Simulation summary

## Mg2SeTe in I-42d, at 6 GPa
DD-RSH-CAM results
calculated lowest direct bandgap: 4.036 eV

## MgB2GeN4 in I-42m, +2.4% uniaxial strain along [100]
HISS results
calculated lowest direct bandgap: 5.118 eV

## HfZrTi2S8 in P3m1
LC-ωPBE results
calculated lowest direct bandgap: 5.662 eV

## BiMg2SbSr in P3m1
HSE results
calculated lowest direct bandgap: 1.548 eV

## BaCaCs2Se4Zn in Cm, ε_biax = +3% in the (010) plane, all other strains zero
HSE results
calculated lowest direct bandgap: 2.518 eV

## MgSSe3Sn3 in R3m, lattice parameters set to Sn3CdSSe3 values
HSE results
calculated lowest direct bandgap: 0.824 eV

## cubic Br6Rb2Te, lattice parameters set to Cs2TeBr6 values
GGA-PBEsol results
calculated lowest direct bandgap: 2.186 eV

## BGa3P4 in P-4m2, (001) plane strained biaxially by +2.25%
QSGW results
calculated lowest direct bandgap: 1.714 eV

## m-O2Zr
PBE0 results
calculated lowest direct bandgap: 6.021 eV
experiment: smallest direct gap = 5.3 eV (monoclinic, electron energy loss spectroscopy)

## TlSe-type InGaTe2 in I4/mcm
HSE results
calculated lowest direct bandgap: 0.206 eV

## ordered In0.6Al0.4As0.6P0.4 in R3m
HSE results
calculated lowest direct bandgap: 1.303 eV

## WSTe in P-6m2
LDA results
remark: doubtful: the gap is so narrow that the bands may be crossed or inverted
calculated lowest direct bandgap: 0.124 eV

## MgIn2Se4 in I-42m, -0.8% biaxial strain in the (110) plane
GGA-PBEsol results
calculated lowest direct bandgap: 0.929 eV

## BiMgO3 in R-3, (10-10) plane strained biaxially by +1%
HSE results
calculated lowest direct bandgap: 2.263 eV
E_strain: 2.129 meV per atom
average of the two in-plane principal stresses (tension taken as positive): 2.542 GPa

## CaO3Ti in R-3
PBE0+SOC results
calculated lowest direct bandgap: 6.202 eV
experiment: CaO3Ti (orthorhombic perovskite, Pnma): smallest direct gap = 3.5 eV (Gamma-Gamma, approximate)

## MoO4Sr in C2/c, lattice parameters set to HgMoO4 values
DD-PBE0 results
calculated lowest direct bandgap: 5.451 eV

## AlAsGa2P2 in Cm, -0.8% uniaxial strain parallel to [100]
HSE results
calculated lowest direct bandgap: 2.238 eV

## BaAg2SiSTe3 in Cm
HSE results
calculated lowest direct bandgap: 1.581 eV

## Cu2In2SSe4Zn in Cm
HSE results
calculated lowest direct bandgap: 1.016 eV

## ordered AuIn0.5Al0.5Te2 in I-4, lattice parameters set to Ag2InAlTe4 values
HSE results
calculated lowest direct bandgap: 0.469 eV

## CsRbS in F-43m
MS1 results
calculated lowest direct bandgap: 2.925 eV

## F2IRb in P63/mmc
HSE results
calculated lowest direct bandgap: 3.436 eV

## ScSrTe4Y in P2/m
QSGW results
calculated lowest direct bandgap: 1.591 eV

## CuPt-ordered In0.5Ga0.5P in R3m, (10-10) plane strained biaxially by +2%
TASK results
calculated lowest direct bandgap: 1.485 eV
experiment: unstrained In0.5Ga0.5P (CuPt-ordered, R3m): band gap = 1.85 eV (298 K, ordered alloy, smallest gap observed)

## ordered GaSe0.75S0.25 in P63mc, ε_biax = +2.4% in the (0001) plane, all other strains zero
TASK results
calculated lowest direct bandgap: 1.862 eV

## BiInS4Zn in Imma
HSE results
calculated lowest direct bandgap: 2.269 eV

## PbSi5C6 in P31m
r²SCAN results
calculated lowest direct bandgap: 2.933 eV

## Al4CdP4Te in R3m, +1% uniaxial strain parallel to [11-20]
r²SCAN results
calculated lowest direct bandgap: 1.283 eV

## CsAgO2 in C2/c
HSE results
calculated lowest direct bandgap: 3.176 eV

## Br3CdCl3RbSb in P1
HSE results
calculated lowest direct bandgap: 4.002 eV

## BeSe2Zn in P-4m2, +2% uniaxial strain parallel to [001]
HSE results
calculated lowest direct bandgap: 3.433 eV

## O4PtSn in I41md
r²SCAN results
calculated lowest direct bandgap: 1.293 eV